Crystal & Space group & Case & Functional & Remark & Result & experimental value \\
\hline
Ir$_3$Ti$_2$Sc$_2$ & R$\bar{3}$m, #166 & - & PET-MAD-S 1.6 (machine-learned potential) & - & elastic constant C$_{44}$ 77.50 GPa; Hill-averaged Poisson ratio 0.298; longitudinal wave speed c$_L$ in a polycrystal 4.662 km/s; polycrystalline transverse sound velocity 2.501 km/s; elastic-constant Debye temperature T$_D$ 320.1 K & - \\
rock salt mercuric oxide & Fm$\bar{3}$m, #225 & at 16 GPa & PBEsol & - & mean density of states in a window of roughly ±0.2 eV centred on E$_F$ 0.351 states/eV per atom; average v$_F$ 3.484 10⁵ m/s & - \\
Co10Au2In3Bi & Pmmm & - & r²SCAN & - & mean density of states in a window of roughly ±0.4 eV centred on E$_F$ 0.615 states/eV per atom; spin polarization near the Fermi level -44.14 %; maximum site-projected spin moment 2.004 μ_B & - \\
GaPdCa & P2$_1$/c, #14 & +3% biaxial strain in the (100) plane, other dimensions held & r²SCAN & - & average distance from each atom to its closest neighbor 2.673 angstrom; shortest Ga–neighbor distance in the first coordination shell 2.488 angstrom; longest center-to-vertex distance in the Ga coordination polyhedron 2.921 angstrom & - \\
AgYF4 & P4/mmm & - & PET-MAD-S 1.6+D3(BJ) (machine-learned potential) & - & E$_{form}$ -3.37 eV/atom & - \\
BiAgS & P1, #1 & at 4 GPa & r²SCAN & - & mean atomic volume 24.0 Å^3/atom & - \\
FeSc$_2$CaO$_6$ & R$\bar{3}$, #148 & - & r²SCAN & - & E$_{form}$ -2.89 eV/atom & - \\
LiNbO3-type magnesium titanate & - & - & PBEsol & - & E$_{form}$ -3.02 eV/atom & MgTiO3 (R-3): formation enthalpy -1570 kJ/mol, or -3.26 eV/atom (298 K, Kubaschewski's thermochemical tables) \\
GaIn$_3$Te$_2$S$_2$ & F222, #22 & at 3 GPa & r²SCAN & - & average distance from each atom to its closest neighbor 2.771 angstrom & - \\
ZrTa$_4$C$_4$ & I4/m, #87 & - & LDA & doubtful: it includes the strain energy of another functional's geometry & E$_{form}$ -0.76 eV/atom & - \\
GaIn$_3$P$_2$As$_2$ & Cmm2, #35 & - & GW (G0W0 from HSE06) & - & calculated bandgap energy 1.16 eV & - \\
Sn$_3$Tl$_5$ & P4/mmm, #123 & - & HSE06 & doubtful: it relaxed to a cell whose proportions differ from the given one's by over 8% & mean density of states in a window of roughly ±0.2 eV centred on E$_F$ 0.413 states/eV per atom & - \\